We ran SevenNet-l3i5 (machine-learned potential) on Br substituting for Te in Cd4S3Te [Cm] (1 in 4) and found that its substitution energy is -0.7 eV. We ran HSE06 hybrid DFT on the (100) surface of YTaO4 [Pmn21] (10.6 Å film) and found that its distance between the film's outermost nuclei is 10.39 Å. We ran r2SCAN meta-GGA on neutral Vac_Fe (site 4 of 4) in trigonal NbFe8Al3 [P3m1, No. 156] (36-atom simulation cell) and found that its mean outward shift of the defect site's first shell of neighbours is -0.036 Å and its largest shift of a host atom is 0.342 Å. When Ge_P in orthorhombic NaScP2S6 [Fdd2, No. 43] (12.5% Ge-doped) is calculated with MS0, the net spin moment of the cell is 1 μB and the largest spin moment on one atom is 0.099 μB. We ran r²SCAN-L on Mg2ZnO3 [Cmmm] (remark: doubtful: it includes the strain energy of another functional's geometry) and found that its formation energy is -2.4 eV/atom. When the (010) surface of Ta4CN [C2/m] (9.3 Å film) is calculated with MACE-MPA-0 (machine-learned potential), the surface energy is 2.7 J/m2. We ran DFT-LDA on rhombohedral CaMgSc4O8 [R3m, No. 160] and found that its theoretical widest gap near the Fermi level is 3.717 eV and its theoretical gap between filled and empty levels is 3.717 eV. When Rh_Hf (15-fold site) in hexagonal Hf5Si3 [P63/mcm, No. 193] (site fraction 1/20) is calculated with r²SCAN+SOC, the density of states within about 0.4 eV of the Fermi level is 0.514 states/eV per atom. We ran GGA-PBEsol on monoclinic CaLi4AsP [P2/m, No. 10] and found that its density is 2.414 g/cm³, its mean distance to the nearest neighbour is 2.586 Å, its lattice constant a is 7.408 Å, its lattice constant b is 4.276 Å, its lattice constant c is 7.940 Å and its β of the conventional cell is 108.1 °. When the (100) surface of BiMnO3 [Pnma] (5.6 Å film) is calculated with HSE06 hybrid DFT, the theoretical band gap is 1.6 eV. As measured, bulk BiMnO3 (monoclinic distorted perovskite, C2/c) has a band gap of 0.9 eV (powder, soft X-ray emission and absorption). We ran PET-MAD-S 1.6 (machine-learned potential) on the (101) surface of Ta2Ru3Al [P4/mmm] (8.8 Å film) and found that its surface energy is 3.1 J/m2. We ran MS-B86bl on Sn_In in rhombohedral Sc2InSe [R-3m, No. 166] (site fraction 1/7) and found that its density of states within about 0.4 eV of the Fermi level is 0.449 states/eV per atom.